Computed values

Task: estimate the r²SCAN result for MgFeP in No. 129.
Answer: largest atomic moment 2.81 μB, magnetisation 0.00 T, size of the spin polarisation at Fermi level 0.00 % and lead of parallel spins over the best other order -17 meV per magnetic atom

Task: estimate the r²SCAN+U result for CuNiMnO4 in Imma (remark: the magnetic order is undecided).
Answer: largest atomic moment 2.66 μB, magnetisation 0.00 T and lead of parallel spins over the best other order -57 meV per magnetic atom

Q: What does r²SCAN+U give for Mg30FeGeO32 in P4/mmm?
A: The largest atomic moment is 3.35 μB, the magnetisation is 0.00 T and the lead of parallel spins over the best other order is -5 meV per magnetic atom.

As measured, CoFe2O4 (Fd-3m) has a saturation magnetisation of 0.5 T (inverse spinel, 298 K).
Task: estimate the r²SCAN result for spinel cobalt ferrite.
Answer: largest atomic moment 3.86 μB, magnetisation 1.08 T and lead of parallel spins over the best other order -145 meV per magnetic atom

Q: What does r²SCAN give for MgVB4 in No. 191?
A: The largest atomic moment is 0.81 μB, the magnetisation is 0.00 T, the size of the spin polarisation at Fermi level is 0.00 % and the lead of parallel spins over the best other order is -54 meV per magnetic atom.

Q: What does r²SCAN give for MgCr2S4 in Fd-3m?
A: The largest atomic moment is 2.80 μB, the magnetisation is 0.53 T and the lead of parallel spins over the best other order is 9 meV per magnetic atom.

Task: estimate the r²SCAN result for CsW(PO4)2 in No. 12 (remark: the magnetic order is undecided).
Answer: largest atomic moment 0.45 μB, magnetisation 0.06 T and lead of parallel spins over the best other order 0.0 meV per magnetic atom

Q: What does r²SCAN give for GdVB4 in Pbam (remark: the magnetic order is undecided)?
A: The largest atomic moment is 6.96 μB, the magnetisation is 1.32 T, the size of the spin polarisation at Fermi level is 27 % and the lead of parallel spins over the best other order is 1 meV per magnetic atom.

Task: estimate the r²SCAN+U result for Cu2Nb2O7 in P-1 (remark: the magnetic order is undecided).
Answer: largest atomic moment 0.71 μB, magnetisation 0.00 T and lead of parallel spins over the best other order -3 meV per magnetic atom

Q: What does r²SCAN give for Sc6Ir2O in No. 225?
A: The largest atomic moment is 0.19 μB, the magnetisation is 0.00 T, the size of the spin polarisation at Fermi level is 0.00 % and the lead of parallel spins over the best other order is -14 meV per magnetic atom.

Q: What does r²SCAN give for Zr2TiSi2 in No. 127?
A: The largest atomic moment is 0.78 μB, the magnetisation is 0.00 T, the size of the spin polarisation at Fermi level is 0.00 % and the lead of parallel spins over the best other order is -31 meV per magnetic atom.

Q: What does r²SCAN+rVV10 give for Cu3In3O8 in No. 14?
A: The largest atomic moment is 0.55 μB, the magnetisation is 0.00 T and the lead of parallel spins over the best other order is -33 meV per magnetic atom.

Task: estimate the r²SCAN result for Sc2VO5 in No. 1 (remark: the magnetic order is undecided).
Answer: largest atomic moment 1.26 μB and magnetisation 0.13 T

Q: What does r²SCAN give for Zr2Fe7 in No. 12?
A: The largest atomic moment is 2.75 μB, the magnetisation is 1.44 T, the size of the spin polarisation at Fermi level is 16 % and the lead of parallel spins over the best other order is 73 meV per magnetic atom.

Experiment gives HfFe2 (Fd-3m) a saturation moment per atom of 1.12 μB (4.2 K, saturation magnetization).
Task: estimate the r²SCAN result for hexagonal Laves phase HfFe2.
Answer: largest atomic moment 2.56 μB, magnetisation 0.98 T, size of the spin polarisation at Fermi level 15 % and lead of parallel spins over the best other order 141 meV per magnetic atom

Task: estimate the r²SCAN result for ScTi2O5 in Cmcm.
Answer: largest atomic moment 0.31 μB, magnetisation 0.00 T and lead of parallel spins over the best other order -4.5 meV per magnetic atom

Measurements on Sr3Fe3NbSi2O14 (P321) find an ordered moment of 3.87 μB (for Fe, 1.8 K, neutron powder diffraction).
Q: What does r²SCAN+U give for Fe-langasite Sr3Fe3NbSi2O14 (remark: the magnetic order is undecided)?
A: The largest atomic moment is 3.82 μB, the magnetisation is 0.19 T and the lead of parallel spins over the best other order is -24 meV per magnetic atom.

Task: estimate the r²SCAN+U result for CaCr2O6 in No. 12.
Answer: largest atomic moment 1.03 μB, magnetisation 0.22 T and lead of parallel spins over the best other order 2 meV per magnetic atom

Q: What does r²SCAN+rVV10 give for Sc2RuAl3 in No. 194 (remark: the magnetic order is undecided)?
A: The largest atomic moment is 0.13 μB, the magnetisation is 0.05 T, the size of the spin polarisation at Fermi level is 20 % and the lead of parallel spins over the best other order is 1 meV per magnetic atom.

Q: What does r²SCAN+U give for SrCoRuO5 in No. 14?
A: The largest atomic moment is 1.78 μB, the magnetisation is 0.00 T and the lead of parallel spins over the best other order is -42 meV per magnetic atom.

Task: estimate the r²SCAN+rVV10 result for La3Co2Sn7 in No. 65.
Answer: largest atomic moment 0.65 μB, magnetisation 0.05 T and size of the spin polarisation at Fermi level 26 %

Q: What does r²SCAN+U give for NaCu4O(PO4)2Cl in No. 14?
A: The largest atomic moment is 0.73 μB, the magnetisation is 0.00 T and the lead of parallel spins over the best other order is -6 meV per magnetic atom.

Q: What does r²SCAN+U give for AlMoO4 in No. 65?
A: The largest atomic moment is 0.52 μB, the magnetisation is 0.00 T and the lead of parallel spins over the best other order is -46 meV per magnetic atom.

Q: What does r²SCAN+U give for GeV2O6 in No. 136?
A: The largest atomic moment is 0.81 μB, the magnetisation is 0.00 T and the lead of parallel spins over the best other order is -9 meV per magnetic atom.